{"compound": "selenium", "space_group": "P3121, trigonal", "system": "(0001) biaxial strain, ε = +2%", "expt.": "unstrained Se (P3121): volume 26.10 Å³/atom (diffraction)", "method": "PET-MAD-S 1.6+D3(BJ) (machine-learned potential)", "remark": "doubtful: it relaxed to a cell whose proportions differ from the given one's by over 8%", "volume [Å³ per atom]": 29}